First-principles data

## hexagonal LiCaBi [P-62m]
r2SCAN+rVV10 results
energy separation between the two highest valence bands: 0.00 eV

## monoclinic USn2Cl8 [C2/m]
r2SCAN+rVV10 results
tin electric field gradient (V_zz): -10.3 ×10²¹ V/m²
(V_xx − V_yy)/V_zz at the Sn site: 0.18

## tetragonal SrCuIn6 [P4/mmm]
r²SCAN results
free-carrier plasma frequency: 4.77 eV
Fermi velocity v_F (rms): 9.44 ×10⁵ m/s
λ × ρ_0: 21.6 ×10⁻¹⁶ Ω m²
lowest plasma frequency ω_p: 3.92 eV
largest principal plasma frequency: 5.15 eV
ρ × λ (best axis): 19.0 ×10⁻¹⁶ Ω m²

## orthorhombic KNaTe [Pnma]
r2SCAN+rVV10 results
conduction-band effective mass along c: 0.23 m_0
conduction-band effective mass along a: 0.25 m_0
electron effective mass along the b axis: 0.26 m_0

## triclinic C13H10BrNO [P-1]
HSE06 results
calculated electronic band gap: 4.0 eV

## BaMg3Pd [Pm-3m]
r²SCAN results
second-order elastic constant C11: 80.4 GPa
second-order elastic constant C12: 18.0 GPa
second-order elastic constant C44: 14.5 GPa

## orthorhombic Ba2IrCu [Amm2]
r²SCAN results
mean imaginary part of the interband dielectric function from 800 to 2500 nm: 26

## tetragonal MgZr4Zn [P4/mmm]
r²SCAN results
number of electrons outside the atoms per formula unit: 0.27

## orthorhombic BaCeS3 [Pnma]
r2SCAN+rVV10 results
enthalpy of formation: -2.2 eV per atom

## tetragonal Cs2RbPb2I7 [I4/mmm]
r2SCAN+rVV10 results
n(Cs 5p) per atom summed over filled states: 6.0
normalized first moment of the occupied Cs 5p projected density of states about the VBM: -8.14 eV
n(Rb 4p) per atom summed over filled states: 6.0
normalized first moment of the occupied Rb 4p projected density of states about the VBM: -11.09 eV
n(Pb 6s) per atom summed over filled states: 2.0
normalized first moment of the occupied Pb 6s projected density of states about the VBM: -7.13 eV

## monoclinic C16H13NO2S [Cc]
r2SCAN+rVV10 shifted to the HSE06 gap results
long-wavelength index of refraction: 1.90
high-frequency dielectric constant ε_∞: 3.62
refractive index at 589 nm: 2.01
zero-frequency electronic birefringence Δn(0): 0.619
optical anisotropy Δn (589 nm): 0.798
Abbe number: 8.6

## orthorhombic Zr2TaC3 [Pnma]
r²SCAN results
second-order elastic constant C44: 188 GPa
second-order elastic constant C55: 220 GPa
second-order elastic constant C66: 188 GPa

## Fe2RhSi [F-43m]
r²SCAN results
second-order elastic constant C11: 277 GPa
second-order elastic constant C12: 197 GPa
second-order elastic constant C44: 119 GPa

## trigonal K2NaAg3(CN)6 [P-31m]
r²SCAN results
E_hull: 208 meV atom⁻¹
cohesive energy: 4.81 eV per atom
calculated density: 2.71 g/cm3

## monoclinic BiBeF5 [C2/c]
r²SCAN results
mean Bader charge on bismuth atoms: 2.33 e
mean Bader charge on beryllium atoms: 1.79 e
mean Bader charge on fluorine atoms: -0.82 e

## rhombohedral K2ScGaBr6 [R-3]
HSE06 results
calculated min. direct gap: 3.40 eV
calculated band gap in the presence of spin-orbit coupling: 3.39 eV

## rhombohedral Y3Pd2Al7 [R-3m]
r²SCAN results
palladium electric field gradient (V_zz): -0.39 ×10²¹ V/m²
(V_xx − V_yy)/V_zz at the Pd site: 0.00
absolute value of eQV_zz/h at the palladium nucleus: 6.22 MHz
highest NQR transition frequency for Pd: 1.87 MHz

## orthorhombic MgCoNi [Amm2]
r²SCAN results
magnetisation μ_0M: 0.59 T
spin polarization at the Fermi level: -42 %

## BaPtSi4 [C2/m]
r²SCAN results
Ba 5d partial density of states at the Fermi level per eV per Ba atom: 0.12
Pt 5d partial density of states at the Fermi level per eV per Pt atom: 0.14
Si 3p partial density of states at the Fermi level per eV per Si atom: 0.13

## tetragonal Hf3Ag4 [I4/mmm]
r²SCAN results
free-carrier plasma frequency: 3.37 eV
Fermi velocity v_F (rms): 4.97 ×10⁵ m/s
λ × ρ_0: 22.8 ×10⁻¹⁶ Ω m²
lowest plasma frequency ω_p: 2.10 eV
largest principal plasma frequency: 3.85 eV
ρ × λ (best axis): 17.7 ×10⁻¹⁶ Ω m²

## orthorhombic Cu2OSe [Cmcm]
r²SCAN results
daylight transmission at 10 nm thickness: 44 %
spectral width of the indefinite-permittivity range: 0.23 eV
mean imaginary part of the interband dielectric function from 800 to 2500 nm: 30

## monoclinic Hf2Zr3Fe2 [C2/m]
r²SCAN results
volume per atom: 19 Å3/atom

## tetragonal Ag4CuF5 [I4/m]
HSE06 results
largest sphere-integrated Cu moment magnitude: 0.82 Bohr magnetons

## tetragonal Ba2CaAu3Sn4 [P-4m2], Mössbauer hyperfine parameters of 119Sn
r²SCAN results
average Mössbauer isomer shift (IS) referenced to CaSnO3 or SnO2: 2.15 mm/s

## La2Cu4AuSn3 [P-4m2]
r²SCAN results
average volume of lanthanum atoms by Bader partitioning: 23.0 Å^3
average volume of copper atoms by Bader partitioning: 16.3 Å^3
average volume of gold atoms by Bader partitioning: 24.2 Å^3
average volume of tin atoms by Bader partitioning: 24.6 Å^3

## orthorhombic CoNi [Pmmn]
r²SCAN results
m(Co): 1.97 Bohr magnetons
m(Ni): 0.81 Bohr magnetons
experiment: CoNi (alloy, Fm-3m): ordered moment 1.8 μB (for Co, neutron diffuse scattering); CoNi (Fm-3m): ordered moment 0.6 μB (for Ni, neutron diffraction)

## Ag6Al [C2/m]
r²SCAN results
mean imaginary part of the interband dielectric function from 800 to 2500 nm: 25

## orthorhombic SrAgSn3 [Cmcm]
r²SCAN results
mean Bader charge on strontium atoms: 1.45 e
mean Bader charge on silver atoms: -0.60 e
mean Bader charge on tin atoms: -0.28 e

## hexagonal Ni7B3 [P6_3mc]
r²SCAN results
CIELAB lightness L*: 78
CIELAB a*: 2
CIELAB b*: 7
chroma in the CIE L*a*b* colour space: 7

## rhombohedral FrAtBr2 [R-3m]
r2SCAN+rVV10 shifted to the HSE06 gap results
RI at 589 nm (polarization ⊥ c): 1.83
RI at 589 nm (along c): 2.69

## TlScP2S6 [Fdd2]
r2SCAN+rVV10 results
mean Bader charge on thallium atoms: 0.65 e
mean Bader charge on scandium atoms: 1.86 e
mean Bader charge on phosphorus atoms: 1.32 e
mean Bader charge on sulfur atoms: -0.86 e

## tetragonal Tl3ZnCl5 [I4/mcm]
r2SCAN+rVV10 results
m* of holes parallel to the (001) plane: 1.0 m_0
m_h* (∥ c): 14 m_0